Computed values

Within HSE06, as a correction to r2SCAN+rVV10, the (100) facet of orthorhombic praseodymium chromite (remark: 4f levels left out) is found to have an ionisation energy by HSE06 of 6.44 eV and an electron affinity by HSE06 of 2.03 eV.

The (001) surface of Ba2SbH (P4/nmm) was studied in r2SCAN+rVV10, where its semilocal electron affinity equals 1.68 eV and its semilocal ionisation energy equals 2.62 eV.

Within r2SCAN, BiTiNbO6 (Pna2_1, No. 33) is found to have a bulk modulus of 138 GPa.

Within r2SCAN, with faces that a learned potential relaxed and DFT didn't, La4Os6O19 (I23) is found to have a formation energy of a 5 nm particle, from slabs that a learned potential relaxed and DFT didn't of -1.932 eV per atom.

Within r2SCAN, a neutral Sr vacancy in Sr2AgO3 (Immm) is found to have a change of the net moment by a vacancy of 0.00 μB.

Sc8FeCu2 (C2/m) was studied in r2SCAN+rVV10, where its bulk modulus equals 72 GPa.

Within r2SCAN, Mn2Pd3 (Cmmm, No. 65) is found to have a mean surface energy of the equilibrium shape of 1.655 J/m², a flatness of the equilibrium shape of 1, an elongation of the equilibrium shape of 1, a sphericity of the equilibrium shape of 0.94 and a formation energy of a 5 nm particle of -0.289 eV per atom.

Within r2SCAN+rVV10, Mg2CrN3 (Cmc2_1, No. 36) is found to have a volume of 11.4 Å³ per atom.

Within the study of a defect (r2SCAN+rVV10, against HSE06's band edges), a Sb substitutional on Te (Sb_Te) in Cu2InAlTe4 (I-4, No. 82) is found to have a defect's formation energy in mid-gap, under the growth that favours it of 0.54 eV.

Within r2SCAN+U, Mg7Ni16SnO32 (I-42m, No. 121) is found to have a formation energy of -1.53 eV per atom.

The (301) facet of BiInTe (Pnma, No. 62) was studied in r2SCAN+rVV10 (remark: perhaps lowered by a distortion), where its surface energy equals 0.49 J/m².

Within r2SCAN, LiLa4AuO8 (Cmmm) is found to have a density of 7.13 g/cm³, an energy above competing phases of -25 meV/atom and a cohesive energy of 6.08 eV/atom.

Nb3C2 (Immm, No. 71) was studied in r2SCAN, where its formation energy equals -0.63 eV per atom.

Pb3GeO5 (P21) was studied in G0W0 with spin-orbit coupling, where its calculated band gap equals 3.63 eV.

Within r2SCAN, the (131) facet of Hf3SiN (Cmcm, No. 63) is found to have a work function of 3.76 eV.

Within r2SCAN, the (100) facet of Hf2Al3 (Fdd2, No. 43) (remark: on (100), next to Al and Hf) is found to have an energy of CH4's fragments side by side in r2SCAN of -0.82 eV.

VP2O7 (C2/c) was studied in r2SCAN+U (remark: the magnetic order is undecided), where its largest atomic moment equals 0.72 μB, its magnetisation equals 0.00 T and its lead of parallel spins over the best other order equals 0.0 meV per magnetic atom.

Ba24NiHf5O36 (P-3) was studied in r2SCAN, where its density equals 6.72 g/cm³, its energy above competing phases equals 58 meV/atom and its cohesive energy equals 5.83 eV/atom.

Measurements on YSb (Fm-3m) find a formation enthalpy of -50 kcal/mol (NaCl type). Within r2SCAN+rVV10, rocksalt yttrium antimonide (Fm-3m, No. 225) is found to have a formation energy of -1.41 eV per atom.

Within r2SCAN, the (01-11) facet of Sc3AgGa2 (P-3m1, No. 164) is found to have a work function of 3.46 eV.

Within PBEsol, Ir2Si (Pnma) is found to have a volume of 13.3 Å³ per atom.

Within r2SCAN, MnRuAs4 (P2_12_12, No. 18) (elements: metals) is found to have an energy of the cheapest swap of two unlike atoms of -0.06 eV.

Within r2SCAN, the (001) surface of Cu4AgZn5 (P4/mmm) is found to have a surface energy of 1.14 J/m².

Measurements on LiInS2 (Pna21) find a highest zone-centre phonon of 400 cm⁻¹ (at room temperature, by infrared reflectivity, on a single crystal). lithium thioindate (Pna2_1, No. 33) was studied in r2SCAN, harmonic, where its lowest optical phonon at Γ (negative if imaginary) by r2SCAN equals 56 cm⁻¹, its highest phonon at Γ without the LO shift by r2SCAN equals 380 cm⁻¹, its lowest phonon among the waves that double the cell (negative if imaginary) by r2SCAN equals 43 cm⁻¹, its most imaginary phonon (negative, or 0 if there is none) by r2SCAN equals 0 cm⁻¹, its top of the phonon spectrum by r2SCAN equals 410 cm⁻¹ and its mean phonon frequency by r2SCAN equals 231 cm⁻¹.